DFT results

## CaS<sub>3</sub> (space group Aea2), -0.75% biaxial strain in the (001) plane
PBEsol results
remark: without LO-TO splitting
highest phonon wavenumber at q = 0 (without LO–TO splitting): 479 cm-1

## ramsdellite TiO<sub>2</sub> (space group Pnma)
rigid-ion Morse (force field) results
remark: without LO-TO splitting
highest phonon wavenumber at q = 0 (without LO–TO splitting): 875 cm-1
experiment: TiO2 (rutile, P42/mnm): highest zone-centre phonon 24.78 THz, or 826.6 cm⁻¹ (B2g mode, Raman scattering)

## C<sub>2</sub>HgN<sub>2</sub>S<sub>2</sub> (space group C2/m), at 1 GPa
optPBE-vdW results
remark: without LO-TO splitting
highest phonon wavenumber at q = 0 (without LO–TO splitting): 2102 cm-1
experiment: C2HgN2S2 (C2/m) at ambient pressure: highest zone-centre phonon 2112 cm⁻¹ (Raman spectroscopy)

## AgTi4 (space group I4/mmm), +3% shear strain between [100] and [001]
EAM (force field) results
remark: without LO-TO splitting
highest phonon wavenumber at q = 0 (without LO–TO splitting): 273 cm-1

## NiWO4 (space group P2/c), -0.75% biaxial strain in the (010) plane
MACE-MPA-0 (machine-learned potential) results
remark: not the ground state; without LO-TO splitting
highest phonon wavenumber at q = 0 (without LO–TO splitting): 844 cm-1
experiment: unstrained NiWO4 (P2/c): highest zone-centre phonon 887 cm⁻¹ (powder, Raman scattering)

## Sc<sub>2</sub>Se<sub>3</sub> (space group R-3m)
rev-vdW-DF2 results
remark: without LO-TO splitting
highest phonon wavenumber at q = 0 (without LO–TO splitting): 288 cm-1

## ZnRbNaS<sub>2</sub> (space group P3m1)
PBEsol results
remark: without LO-TO splitting
highest phonon wavenumber at q = 0 (without LO–TO splitting): 292 cm-1

## zinc-blende BeSe (space group F-43m), +1.2% biaxial strain in the (111) plane
PBEsol results
remark: without LO-TO splitting
highest phonon wavenumber at q = 0 (without LO–TO splitting): 508 cm-1
experiment: BeSe (F-43m): highest zone-centre phonon 501 cm⁻¹ (film, Raman scattering)